Computed values

## Ni2AlB3 in P63/mmc
r2SCAN results
net magnetic moment: 0.00 μB per atom

## Na2MgPb in P63/mmc, (0001) surface
r2SCAN results
work function: 2.14 eV

## Mo1 O7 V2 in P2₁, No. 4
r2SCAN+U+rVV10 results
remark: the magnetic order is undecided
net magnetic moment: 0.10 μB per atom

## Fe1 Mo1 O4 in I4₁md, No. 109
HSE06 results
computed least direct gap: 1.62 eV
density: 5.52 g/cm³
energy above competing phases: 91 meV/atom
observed: Fe1 Mo1 O4 (β (MnMoO4 type, monoclinic), C2/m): density = 4.368 g/cm³ (X-ray density)

## Mg3 Na2 Pb2 in R-3m, No. 166
r2SCAN results
net magnetic moment: 0.00 μB per atom

## Mn8 Sc1 Ti3 in R3m, No. 160
PBEsol results
density: 6.95 g/cm³
energy above competing phases: 22 meV/atom
states at Fermi level: 1.22 per eV per atom

## Mn3 S4 in Cmmm, No. 65
r2SCAN+rVV10 results
largest atomic moment: 4.09 μB
magnetisation: 0.00 T
size of the spin polarisation at Fermi level: 0.00 %
lead of parallel spins over the best other order: -24.9 meV per magnetic atom

## Cd4 Hg3 I2 Te6 in Cm, No. 8, (100) surface
r2SCAN+rVV10 results
surface energy: 0.32 J/m²

## As2 Se3 in C2/m, No. 12
r2SCAN+D4 results
bulk modulus: 20 GPa
observed: As2 Se3 (amorphous): bulk modulus = 14.37 GPa (298 K, adiabatic)

## Ca1 Cl2 F8 in C2/c, No. 15
r2SCAN results
density: 2.64 g/cm³
energy above competing phases: 23 meV/atom
cohesive energy: 2.69 eV/atom

## K2SeI6 in I4/m
r2SCAN+rVV10 results
density: 4.39 g/cm³
energy above competing phases: 25 meV/atom
cohesive energy: 2.22 eV/atom

## Sb5 V4 in Pmma, No. 51
r2SCAN+rVV10 results
net magnetic moment: 0.00 μB per atom

## Co2NbMoS6 in R-3m
r2SCAN+rVV10 results
formation energy: -0.88 eV per atom

## KMnO4 in Pnna
r2SCAN results
formation energy: -1.54 eV per atom
observed: KMnO4 (Pnma): formation enthalpy = -837.2 kJ/mol (298.15 K)

## 3R-CaSi2 in R-3m
r2SCAN+rVV10 results
volume: 22.2 Å³ per atom
observed: CaSi2 (P-3m1): volume = 22.25 Å³/atom (diffraction)

## Ag1 La2 O4 in P2₁/c, No. 14
r2SCAN results
volume: 15.5 Å³ per atom

## CsMn2SbBr2 in Cm
r2SCAN results
remark: the magnetic order is undecided
net magnetic moment: 0.52 μB per atom

## Al6 C6 Cr6 Mn2 Y3 Zr1 in Cm, No. 8
r2SCAN results
formation energy: -0.37 eV per atom

## Mn1 Ta1 in Pm-3m, No. 221, double counting: fixed, bands: r2scan, kelvin: 600
r2SCAN+DMFT at 600 K with a fixed double counting results
magnetic ions' share of the states at the poorer edge of the gap by DMFT, taken as 0 if there is no gap or a wide band sets it: 0.00 %

## In1 Mn3 Pd4 in Pmma, No. 51
r2SCAN results
spin polarisation of a current along its best direction: 1 %
largest altermagnetic splitting: 0.44 eV
mean altermagnetic splitting: 0.092 eV
lead of the best altermagnetic order over the best other: -0.9 meV per magnetic atom

## Al3 Cu5 F24 in C2/m, No. 12
r2SCAN+U results
remark: the magnetic order is undecided
net magnetic moment: 0.06 μB per atom

## Ni3 Zr1 in Pmmn, No. 59
r2SCAN results
density: 8.57 g/cm³
cohesive energy: 5.31 eV/atom
states at Fermi level: 0.428 per eV per atom
observed: Ni3 Zr1 (P63/mmc): density = 8.3 g/cm³

## Ba1 Ge2 in P-3m1, No. 164
r2SCAN+rVV10 results
formation energy: -0.63 eV per atom

## Br2 Cd1 Cl3 in P1, No. 1
r2SCAN+rVV10 results
computed band gap: 1.43 eV

## Ge1 Mo8 in R-3, No. 148, NSP calculation
r2SCAN results
formation energy: 0.00 eV per atom

## La4BiSbO10 in P-1, no spin
r2SCAN+rVV10 results
density: 7.41 g/cm³
cohesive energy: 6.15 eV/atom

## Al1 Fe24 Si17 Ti6 in Immm, No. 71, (112) surface, NSP calculation
r2SCAN results
surface energy: 2.97 J/m²

## Cu2 Ir1 O5 Sr2 in C2/c, No. 15
r2SCAN results
density: 7.39 g/cm³
energy above competing phases: 64 meV/atom
cohesive energy: 4.92 eV/atom
states at Fermi level: 0.12 per eV per atom

## F2 O1 Pt1 in Pbcn, No. 60
r2SCAN+rVV10 results
volume: 12.2 Å³ per atom

## Ag1 Bi1 Hg4 S3 in P-43m, No. 215
r2SCAN+rVV10 results
density: 8.14 g/cm³
energy above competing phases: 320 meV/atom
cohesive energy: 1.88 eV/atom
states at Fermi level: 0.15 per eV per atom

## La2SiN2S2 in P-1
r2SCAN+rVV10 results
formation energy: -2.01 eV per atom

## NaTlRhMo2O3(PO4)3 in P21/m
r2SCAN+U results
computed band gap: 1.25 eV